Simulation summary

LAK predicts that monoclinic Sb₄SeTe₅ in C2/m (remark: doubtful: it includes the strain energy of another functional's geometry) has a heat of formation of -0.05 eV per atom. DFT-PBE predicts that hexagonal NdMn₆Si₆ in P6/mmm (remark: doubtful) has a heat of formation of -0.40 eV per atom. DFT-HSE06 gives a (10-10) film of CdSe (about 8 Å thick, with Te for the outermost Se) an E_vac − E_VBM of 5.59 eV. DFT-PBE predicts that Ge substituting for P (site 1 of 6) in TaNbP2 in Cm (16.7% Ge) (remark: doubtful) has an average DOS within approximately ±0.4 eV of the Fermi level of 0.355 states/eV per atom. PET-OMat-S (machine-learned potential) predicts that tetragonal PdPtS₂ in I4₁22 has a G_H of 27.27 GPa, an aggregate Young's modulus Y (VRH) of 75.13 GPa, a highest Γ-point phonon frequency of the simulation cell of 421.6 cm^-1, a mixing energy relative to PtS and PdS in the P42/mmc structure of -0.186 meV per atom and a polycrystalline Poisson's ratio ν (Hill average) of 0.378. HSE06@PBE predicts that the monoclinic GaAlS₃(1 0 0) surface in C2/m (22.7 Å film) has a calculated minimum vertical band gap of 1.854 eV. RPBE gives the L12 TiZn₃(1 1 1) surface in Pm3̄m (17.8 Å film) a work function φ of 3.01 eV. HSE06@PBE predicts that the (11-20) surface of Cd2PI in P3m1 (6.5 Å film) has a calculated energy gap of 2.28 eV. DFT-HSE06 predicts that the (010) surface of SnGeSeTe in R3m (8.4 Å film) has a calculated energy gap of 0.99 eV. When SiO2 (amorphous) is measured, the ionisation energy is 9.4 eV. DFT-PBEsol predicts that the alpha-quartz SiO₂(0001) surface in P3₂21 (9.1 Å film) has an E_vac − E_VBM of 8.38 eV. DFT-PBE predicts that P_Te (site 3 of 6) in rhombohedral Hg₆ZnSeTe₆ in R3m (16.7% P) has a lattice parameter a of 4.502 Å, an average distance from the dopant site to its 4 nearest neighbors of 2.583 Å and a change in average atomic volume of -4.979 %. DFT-PBEsol predicts that the cubic Ni(0 0 1) surface in Fm3̄m (6.9 Å film) has a magnetic moment per atom of 0.66 μB per atom. In experiments on HfS2 (P-3m1), the band gap is 1.96 eV (indirect). PBE+D3(BJ) gives CdI2-type HfS₂ a calculated energy gap of 0.86 eV. As measured, Ta2O5 (phase not stated) has an electron affinity of 3.3 eV. DFT-r2SCAN predicts that the orthorhombic Ta₂O₅(1 1 0) surface in Cmmm (14.9 Å film) has an electron affinity (EA) of 4.06 eV. HSE06@PBE gives Ga3P2As in Imm2 a calculated energy gap of 1.85 eV. rSCAN predicts that P substituting for Ge in Pb2CGe in P-4m2 (25% P) has an average DOS within approximately ±0.4 eV of the Fermi level of 0.262 states/eV per atom. PW91 predicts that the rhombohedral PtCoO₂(112̄0) surface in R3̄m (4.2 Å film) (remark: doubtful: it includes the strain energy of another functional's geometry) has a surface formation energy of 1.76 J/m2. GLLB-SC gives hexagonal Hg₃AsSe₃SI in P6₃mc a calculated minimum vertical band gap of 2.233 eV. PBE+D3(BJ) gives Zn substituting for Sb in AgSbI4 in P3m1 (1 in 4) (remark: doubtful: the average over energy may be far from the value at the Fermi level itself, and can even change the other way) an average DOS within approximately ±0.4 eV of the Fermi level of 0.471 states/eV per atom. r2SCAN+rVV10 gives an ultrathin sheet of monoclinic HfSnS₂Se₂ in Pm (2 layers) (remark: doubtful) a work function φ of 6.09 eV. DFT-PBE predicts that a neutral S-on-Se antisite (site 1 of 2) in Hg6S3Se2Te in P3m1 (36-atom cell) has a mean outward relaxation of the nearest neighbours around the defect of -0.087 Å and a maximum host-atom displacement of 0.095 Å. DFT-r2SCAN gives the (001) surface of HfPdSi in Pnma (3.8 Å film) a surface formation energy of 2.35 J/m2. PBEsol+D3 gives an ultrathin sheet of rhombohedral Al₂SeS in R3m (1 layer) (remark: doubtful) an electron affinity (EA) of 4.35 eV. DFT-r2SCAN gives rhombohedral Ga₄AlP₂As₃ in R3m (remark: doubtful) an electron band mass of 0.13 m0. RPBE predicts that the wurtzite SiGe(112̄0) surface (3.9 Å film, hydrogen-capped) has an E_vac − E_VBM of 5.45 eV. DFT-PBEsol predicts that neutral V_N (site 3 of 4) in trigonal TaMoN₂ in P3m1 (32-atom cell, from the pure elements) has a defect formation energy of 1.99 eV. PBE0@PBE predicts that the monoclinic Mg₂Hg₂ZnTe₅(0 1 0) surface in Cm (4.5 Å film) has an electron affinity (EA) of 2.88 eV. Experiment gives MgO (Fm-3m) an ionisation energy of 6.7 eV (MIES). DFT-PBE gives a (0 0 1) slab of periclase (MgO) (17.0 Å film) an E_vac − E_VBM of 5.23 eV. PET-MAD-S 1.6+D3(BJ) (machine-learned potential) predicts that orthorhombic Cd₅Se₄S in F222 has a volume per atom of 27.6 Å³/atom. rev-vdW-DF2 gives the orthorhombic In₂TeS(1 0 0) surface in Pmn2₁ (4.2 Å film) an electron affinity (EA) of 4.54 eV. DFT-PBEsol gives rhombohedral Cd₂InGa₃O₈ in R3̄m a heat of formation of -1.68 eV per atom. In the lab, LaOCl (P4/nmm) shows a = 4.119, c = 6.883 Å. DFT-r2SCAN gives tetragonal LaOCl in P4/nmm a lattice parameter a of 4.118 Å and a c-axis length of 6.949 Å.